DFT results

In experiments on Tl3TaS4 (I-43m), the volume is 28.20 Å³/atom (diffraction). Calculations on Tl3TaS4 in I-43m with vdW-DF-cx yield an average volume per atom of 27.6 Å3/atom.
As measured, CeN (Fm-3m) has a band gap of 0 eV (a metal, no gap). Calculations on cubic cerium mononitride in Fm3̄m (on the r2SCAN structure) with HISS yield a computed energy gap of 0.38 eV.
Experiment gives Mn2Ti (P63/mmc) a volume of 13.38 Å³/atom (diffraction). With optB86b-vdW, we obtain for hexagonal Mn₂Ti in P6₃/mmc an average volume per atom of 12.3 Å3/atom.
In the lab, HgTe (F-43m) shows a shear modulus of 14.7 GPa, a Young's modulus of 39.4 GPa (290 K, Hill average from single-crystal stiffnesses), a Poisson's ratio of 0.35 (290 K, Hill average from single-crystal stiffnesses), a C11 of 53.86 GPa (single crystal, 290 K, ultrasonic) and a C12 of 38.1 GPa (zincblende, 290 K). With HSE06+D3, we obtain for cubic mercuric telluride in F4̄3m a rigidity modulus μ of the isotropic aggregate of 14.9 GPa, an aggregate Young's modulus of 40.5 GPa, a polycrystalline Poisson's ratio ν of 0.359, a C11 of 58.9 GPa, a C12 of 42.5 GPa and a C13 of 42.5 GPa.
Measurements on UO (Fm-3m) find a volume of 14.89 Å³/atom (diffraction). With BEEF-vdW, we obtain for UO in Fm-3m an average volume per atom of 14.8 Å3/atom.
Measurements on Sn (Fd-3m) find a volume of 34.19 Å³/atom (diffraction). Calculations on gray tin (elemental tin) with rev-vdW-DF2 yield an average volume per atom of 36.0 Å3/atom.
In experiments on SbO2 (Pna21), the formation enthalpy is -214 kcal/mol for Sb2O4 (orthorhombic, 298 K). Calculations on cervantite (antimony(III,V) oxide) with r2SCAN+rVV10 yield a heat of formation of -1.57 eV/atom.
Experimentally, NaNbO3 (Pbcm) has a smallest direct gap of 4.45 eV (295 K, spectroscopic ellipsometry). With CAM-B3LYP, we obtain for P-phase NaNbO3 in Pbcm (on the r2SCAN structure) a computed lowest direct bandgap of 6.99 eV.
Experimentally, ZrGeO4 (I41/a) has a = 4.866, c = 10.55 Å (X-ray diffraction). Calculations on tetragonal zirconium orthogermanate in I4₁/a with HSE yield a lattice constant a of 4.862 Å and a lattice parameter c of 10.555 Å.
Calculations on hexagonal W₅B₂₁ in P6₃/m with r2SCAN0 (remark: perhaps far from converged in the k-mesh; in the model cell's axes, which needn't be the real crystal's) yield a C11 of 685 GPa, a C12 of 110 GPa, a C13 of 150 GPa, a C33 of 606 GPa, a C44 of 281 GPa and a C66 of 288 GPa.
With LAK, we obtain for cubic palladium in Fm3̄m a site-resolved spin magnetic moment of Pd of 0.46 μB.
With B3LYP, we obtain for calcite-type gallium orthoborate a computed lowest direct bandgap of 6.19 eV.